Calculated properties

## orthorhombic CuAu₃Ga₂ [Pmmn, #59]
r2SCAN results
mean atomic volume: 16.4 Å³/atom

## hexagonal YPd₃Ge₂ [P6₃/mmc, #194]
r2SCAN results
mean atomic volume: 17.4 Å³/atom

## La3NiIn11 [P4/mmm]
r2SCAN results
mean atomic volume: 25.5 Å³/atom

## tetragonal La₂IrPdC [P4/mmm, #123]
r2SCAN results
mean atomic volume: 21.8 Å³/atom

## tetragonal Ba₅Ca₄ [I4/mmm, #139]
r2SCAN results
mean atomic volume: 55.7 Å³/atom

## MnCu14Si [Amm2]
r2SCAN results
mean atomic volume: 11.7 Å³/atom

## tetragonal Zr₄NbRu₅ [P4/mmm, #123]
r2SCAN results
mean atomic volume: 17.0 Å³/atom

## C22H30CuN4O14S2 [P-1]
r2SCAN+rVV10 results
mean atomic volume: 9.1 Å³/atom

## hexagonal CaIn₂Bi₂ [P6₃/mmc, #194]
r2SCAN+rVV10 results
mean atomic volume: 33.7 Å³/atom

## rhombohedral LaYTeS [R3m, #160]
r2SCAN+rVV10 results
mean atomic volume: 27.0 Å³/atom

## K2TlS2 [Cmc21]
r2SCAN+rVV10 results
mean atomic volume: 29.2 Å³/atom

## orthorhombic Pd₅Si [Cmcm, #63]
r2SCAN results
mean atomic volume: 14.6 Å³/atom

## monoclinic LiCrAmF₆ [P2₁/c, #14]
r2SCAN+U results
mean atomic volume: 13.1 Å³/atom

## orthorhombic NdNiSn [Pnma, #62]
r2SCAN results
mean atomic volume: 21.7 Å³/atom
experimental value: volume 21.29 Å³/atom (diffraction)

## RbPrIn2Br6 [R3]
r2SCAN+rVV10 results
mean atomic volume: 37.9 Å³/atom

## tetragonal Bi₁₄MoO₂₄ [I4/m, #87]
r2SCAN results
mean atomic volume: 16.4 Å³/atom

## tetragonal CsTl₂MnBr₅ [I4/mcm, #140]
r2SCAN+U+rVV10 results
mean atomic volume: 33.4 Å³/atom

## NaCl-type lutetium bismuthide
r2SCAN+rVV10 results
mean atomic volume: 29.3 Å³/atom

## orthorhombic calcium chromate [Cmcm, #63]
r2SCAN results
mean atomic volume: 15.2 Å³/atom
experimental value: CaCrO4 (I41/amd): volume 13.89 Å³/atom (diffraction)

## monoclinic C₅H₉N₃ [P2₁/c, #14]
r2SCAN+rVV10 results
mean atomic volume: 7.3 Å³/atom
experimental value: volume 7.97 Å³/atom (213 K, diffraction)

## rhombohedral KAg₂LaCl₆ [R3, #146]
r2SCAN+rVV10 results
mean atomic volume: 27.7 Å³/atom

## Tl4NpF10 [C2/m]
r2SCAN results
mean atomic volume: 17.6 Å³/atom

## triclinic FeRu₂(CO)₆Cl₆·8H₂O [P-1, #2]
r2SCAN+U+rVV10 results
mean atomic volume: 12.6 Å³/atom
experimental value: volume 13.17 Å³/atom (150 K, diffraction)

## orthorhombic Ti₅Pt [Cmmm, #65]
r2SCAN results
mean atomic volume: 16.6 Å³/atom